Computed values

We ran DFT-PBEsol on the (001) triclinic Pb₅Sn₂S₇ surface [P1̄] (9.2 Å slab) and found that its ionization potential (IP) is 4.65 eV. Experiment gives PdS2 (Pbca) a volume of 18.99 Å³/atom (diffraction). When PdS2 [Pnnm] is calculated with DFT-PBEsol, the V/N is 17.1 Å³/atom.